First-principles data

According to PBEsol, Co<sub>7</sub>Ni<sub>2</sub> in P-31m has an atomic volume of 10 A^3/atom.
According to HSE06, Sn substituting for Ge in α-cristobalite GeO2 in P41212 (1 in 8) (remark: doubtful: it includes the strain energy of another functional's geometry) has a substitution energy E<sub>sub</sub> of 1.1 eV.
At the MACE-MPA-0 (machine-learned potential) level, a neutral Mo vacancy (site 3 of 3) in Hf<sub>2</sub>TiMo<sub>3</sub>N<sub>6</sub> in P1 (36-atom cell, from the pure elements) shows a formation enthalpy of -0.2 eV.
At the mBEEF level, Cu<sub>2</sub>Al in Cmcm (remark: doubtful: it includes the strain energy of another functional's geometry) shows an E<sub>f</sub> of -0.3 eV atom⁻¹. When Cu2Al (phase not stated) is measured, the formation enthalpy is -16.5 kcal/mol (298 K).
At the PBEsol level, LaPdGa in P-62m shows an atomic volume of 21 A^3/atom.
According to GW (G₀W₀@r2SCAN), the Sr<sub>2</sub>OsH<sub>6</sub>(110) surface in Fm-3m (8.0 Å film) has a theoretical VBM–CBM gap of 3.1 eV.
At the MS0 level, HfTiWGe6 in P2 shows a density of states within about 0.4 eV of the Fermi energy of 0.312 states/eV per atom.
According to r2SCAN+rVV10, a sheet of Th2S2SeH2 in R-3m (3 layers) has an ionisation energy of 7.4 eV.
At the HISS level, Ba<sub>2</sub>Pd<sub>6</sub>BAs in R-3m shows a density of states within about 0.4 eV of the Fermi energy of 0.363 states/eV per atom.
According to HSE06, the Ag<sub>3</sub>CuAl<sub>3</sub>(110) surface in I4mm (10.5 Å film) has a theoretical VBM–CBM gap of 0.0 eV.
At the LDA level, Sb substituting for Ge in Mn2Co3Ge in P-3m1 (1 in 6) (remark: doubtful: it includes the strain energy of another functional's geometry) shows a substitution energy E<sub>sub</sub> of 1.0 eV.
According to r²SCAN, the (11-20) surface of V3WAl2C2 in P3m1 (7.3 Å film) has an E<sub>surf</sub> of 2.9 J m-2.
At the WC level, hexagonal Ga<sub>2</sub>S<sub>3</sub> (remark: doubtful: it includes the strain energy of another functional's geometry) shows an E<sub>f</sub> of -0.7 eV atom⁻¹. As measured, Ga2S3 (Cc) has a formation enthalpy of -516 kJ/mol (298 K, thermochemical tables).
According to PBEsol, CuGeSiP<sub>3</sub> in Cm has a density of states within about 0.2 eV of the Fermi energy of 0.080 states/eV per atom.
At the PBEsol level, the NaCl-type ThN(001) surface (15.4 Å film) shows a work function Φ of 2.0 eV. When ThN (Fm-3m) is measured, the work function is 3.1 eV.
According to r2SCAN+D3(BJ), a neutral S monovacancy (VS) (site 1 of 3) in Sb2SSeTe in P1 (relative to the pure elements, supercell of 30 atoms) has a formation enthalpy of 1.6 eV.